Calculated properties

| Compound | Symmetry | experimental value | Method | Remark | Result |
|---|---|---|---|---|---|
| Rh7B2 | C2/m | - | r²SCAN | - | ρ 11.21 g/cm3; signed distance to the hull of all other phases (positive above) 39 meV atom⁻¹; E_coh 5.77 eV atom⁻¹; Fermi-level density of states 1.15 per eV per atom |
| HoOI | P4/nmm | - | r²SCAN+rVV10 | 4f moments left out | net spin moment 0.00 μ_B/atom |
| cesium sodium cobalt iodide CsNaCoI₄ | Pnma, no. 62 | - | r²SCAN+rVV10 | - | ΔH_f -1.03 eV atom⁻¹ |
| Tl₃OI | Pm3̄m, no. 221 | - | r²SCAN+rVV10 | - | ΔH_f -0.47 eV atom⁻¹ |
| AlRuO4 | P-421m | - | r²SCAN | - | computed minimum direct band gap 0.39 eV |
| LaNiAs | P-6m2 | - | GGA-PBE | - | ΔH_f -1.06 eV atom⁻¹ |
| silver gold telluride AgAuTe | P2₁/c, no. 14 | - | r²SCAN+rVV10 | - | ρ 10.31 g/cm3; E_coh 3.19 eV atom⁻¹; Fermi-level density of states 0.062 per eV per atom |
| Os-Ir compound Os₃Ir | P6₃/mmc, no. 194 | - | GGA-PBE | - | net spin moment 0.00 μ_B/atom |
| gadolinium rhodium hydride GdRh₂H₃ | R3̄m, no. 166 | - | r²SCAN | - | maximum on-site magnetic moment 6.98 μ_B; saturation magnetization 1.29 T; magnitude of the spin polarisation P at the Fermi energy 16 %; magnetic energy difference ΔE = E_other − E_FM (lowest-energy other order) 1 meV per magnetic atom |
| Rb₂SnBr₄Cl₂ | I4/mmm, no. 139 | - | HSEsol | - | cell volume per atom 31.9 Å³/atom |
| Chevrel-phase Mo₃S₄ | - | volume = 18.99 Å³/atom (diffraction) | r²SCAN+rVV10 | - | cell volume per atom 19.0 Å³/atom |
| ytterbium oxychloride | P2₁3, no. 198 | - | r²SCAN+rVV10 | - | cell volume per atom 17.1 Å³/atom |
| beta-silver iodide | P6₃mc, no. 186 | band gap = 2.8 eV | HSE | - | computed band-gap energy 2.53 eV |
| HfNbSCl₇ | P1̄, no. 2 | - | r²SCAN+rVV10 | - | cell volume per atom 26.0 Å³/atom |
| Ge₂H₃Br₂ | R3, no. 146 | - | r²SCAN+D4 | - | ρ 3.19 g/cm3; signed distance to the hull of all other phases (positive above) 78 meV atom⁻¹ |
| lithium vanadium oxide Li₂VO₃ | P1̄, no. 2 | - | a test of r²SCAN+U's magnetic order (no splitting calculated) | - | mean altermagnetic spin-splitting energy calculated with the HSE06 hybrid functional 0.000 eV |
| RbTcN2 | I-42d | - | r²SCAN+rVV10 | - | cell volume per atom 18.2 Å³/atom |
| MnCr2O5 | C2/c | - | r²SCAN | - | maximum on-site magnetic moment 2.42 μ_B; saturation magnetization 0.00 T; magnetic energy difference ΔE = E_other − E_FM (lowest-energy other order) -46 meV per magnetic atom |
| yttrium fluoride | Cmcm, no. 63 | YF3 (Pnma): formation enthalpy = -1718 kJ/mol (at 298 K) | GGA-PBE | - | ΔH_f -4.08 eV atom⁻¹ |
| BaNbS3 | P63/mmc | - | r²SCAN+rVV10 | - | degree of spin polarisation of a current flowing in the best direction 0.0 %; max. AM spin splitting 0.00 eV; average altermagnetic spin splitting 0.000 eV |
| cesium iridium oxide Cs₂IrO₄ | P4₂/mnm, no. 136 | - | a learned potential, which relaxed it where DFT didn't | - | MLFF-relaxed volume 24.92 Å³/atom; formation energy after relaxation with a machine-learned potential only -1.086 eV atom⁻¹; MLIP hull distance at the MLIP-optimized geometry 123 meV atom⁻¹ |
| LaPO | P2₁/m, no. 11 | - | r²SCAN | - | cell volume per atom 20.9 Å³/atom |
| VN₂Br₂ | Immm, no. 71 | - | r²SCAN+rVV10 | - | ρ 3.68 g/cm3; signed distance to the hull of all other phases (positive above) 3 meV atom⁻¹; E_coh 4.32 eV atom⁻¹ |
| CrB | I41/amd | - | r²SCAN | - | maximum on-site magnetic moment 1.79 μ_B; saturation magnetization 0.00 T; magnitude of the spin polarisation P at the Fermi energy 0.0 %; magnetic energy difference ΔE = E_other − E_FM (lowest-energy other order) -2 meV per magnetic atom |